Computed values

Formula  Symmetry  System  Method  Remark  Atomic volume [A^3/atom]  lab value
Mg8Cu2AlZn  P422  -0.5% uniaxial strain along [001]  SevenNet-l3i5 (machine-learned potential)  -  19  -
Ag1 Br1 Cl1  P2₁/m, #11  under uniaxial strain of +2% in the [010] direction  GFN1-xTB (tight binding)  doubtful: it relaxed to a cell whose proportions differ from the given one's by over 8%  26  -
TaWTi2C4  R3m  -  PET-OMAD-S (machine-learned potential)  -  10  -
BaSrAl4S4Se4  C222  at 4 GPa  PET-OMAD-S (machine-learned potential)  -  23  -
BaTiN2  P4/nmm  -  PBEsol  -  16  -
CaAg3Ga2  Cmmm  +2% biaxial strain in the (001) plane  r2SCAN-L  -  20  -
Nb1 S2 Se2 W1  P6̄m2, #187  -  r2SCAN+D3(BJ)  -  20  -
ordered MgGeP₀.₅As₀.₅Bi  C2, #5  -  vdW-DF-cx  -  29  -
Nb1 O1  Pm3̄m, #221  under uniaxial strain of +1% in the [111] direction  PET-MAD-S 1.6 (machine-learned potential)  -  13  unstrained Nb1 O1 (Pm-3m): volume 12.44 Å³/atom (diffraction)
Cu1 Ir2  I4/mmm, #139  -  optB88-vdW  -  14  -
Ge2 Mg1 Y1 Zn1  P3m1, #156  -  MS-B86bl  -  22  -
Bi1 Br1 Ca4 Te2  I4/mmm, #139  P = 1.5 GPa  LDA  -  29  -
TaTi2MoCo2  Fmm2  -  GAM  -  15  -
As1 La1 Ru2 Si1  I4mm, #107  +0.5% biaxial strain parallel to (001)  HISS  -  18  -
ordered Zn₀.₅Cd₀.₅O  P4/mmm, #123  under uniaxial strain of +1.2% in the [001] direction  r2SCAN+D4  -  12  -
Au1 N1 Ti3  Pm3̄m, #221  +3% biaxial strain parallel to (001)  r2SCAN+D3(BJ)-ATM  -  14  -
Au1 C2 Rb1  P4/mmm, #123  under uniaxial strain of -4.5% in the [001] direction  PET-OMat-S+D3(BJ) (machine-learned potential)  -  25  -
As2 Bi1 La3  Immm, #71  -  rev-vdW-DF2  -  32  -
Pb2SnS3  Immm  -  HSE06  -  26  -
ordered Cd₀.₇₅Hg₀.₂₅O  Pm3̄m, #221  -  LDA  -  13  -
C1 Cr1  Cmcm, #63  -  r2SCAN  -  8  -
ordered AgTe₀.₅S₁.₅  Cc, #9  -  r2SCAN  -  24  volume 22.90 Å³/atom (diffraction)
Au4 Ba2 Cd2 Li1 Zn1  C222, #21  -  HSE06  -  25  -
C4 Mo2 Nb1 Si1  P3m1, #156  -  HSE06  -  12  -